Computed values

Formula & Case & experiment & Method & Volume [Å³ per atom] \\
\hline
willemite-II silicon nitride & +1.5% equibiaxial strain in (001) & unstrained Si3N4 (P63/m): volume 10.40 Å³/atom (295 K, diffraction) & GFN1-xTB (tight binding) & 10.6 \\